Calculated properties

Formula & Space group & System & Method & Result & experimental value \\
\hline
Pb$_2$Cs$_2$S$_3$ & #166 & - & hybrid DFT (HSE06) & calculated band gap E$_g$ 1.28 eV & - \\
Mg$_2$ScSi$_2$ & #123 & - & DFT (r2SCAN) & total magnetic moment per atom 0.00 μB per atom & - \\
MnMg$_3$S$_4$ & #65 & - & DFT (r2SCAN) & volume per atom 17.6 Å³ per atom & - \\
CuReO4 & R3 & - & DFT (r2SCAN) & total magnetic moment per atom 0.00 μB per atom & - \\
CdCa$_2$Sb$_2$ & #36 & - & DFT (r2SCAN) & volume per atom 30.0 Å³ per atom & CdCa2Sb2 (Pnma): volume 29.25 Å³/atom (120 K, diffraction) \\
Ba2Eu2ON2 & I4/mmm & - & r2SCAN+rVV10 & volume per atom 21.0 Å³ per atom & - \\
TaCsSe$_3$ & #186 & - & r2SCAN+rVV10 & calculated band gap E$_g$ 0.11 eV & - \\
CrCuF$_8$ & #2 & - & r2SCAN+U & calculated band gap E$_g$ 1.17 eV & - \\
indium monochloride (InCl) & #225 & - & r2SCAN+rVV10 & heat of formation -0.91 eV per atom & InCl (cubic, P213): formation enthalpy -186 kJ/mol \\
IrHf & #62 & - & DFT-PBE & heat of formation -0.91 eV per atom & IrHf (phase not stated): formation enthalpy -196.1 kJ/mol (crystal structure not reported) \\
Li2CoO3 & C2/m & double counting: fixed, kelvin: 600 & PBEsol+DMFT at 600 K with a fixed double counting, paramagnetic & DMFT long-time local moment along one axis in the paramagnetic state, maximum over sites 0.9 μ_B; maximum root-mean-square z component of the instantaneous local moment in DMFT 1.55 μ_B & - \\
lead(II) selenite (PbSeO$_3$) & #9 & - & DFT-PBE & heat of formation -1.02 eV per atom & PbSeO3 (P21/m): formation enthalpy -532.08 kJ/mol (single crystal, 298 K, solution calorimetry) \\
Sn$_2$CuY$_2$Li & #156 & - & DFT (r2SCAN) & volume per atom 22.3 Å³ per atom & - \\
WNbKO$_6$ & #46 & - & hybrid DFT (HSE06) & calculated smallest valence-to-conduction band separation at the same k-point 4.46 eV & - \\
Ni2PdO6 & P-31m & - & r2SCAN+rVV10 & total magnetic moment per atom 0.00 μB per atom & - \\
LiRu3Si2 & I4/mmm & - & DFT (r2SCAN) & crystallographic density D$_x$ 8.37 g/cm³; formation energy with respect to competing phases -15 meV/atom; cohesive energy 5.47 eV per atom; D(E$_F$) 0.73 per eV per atom & - \\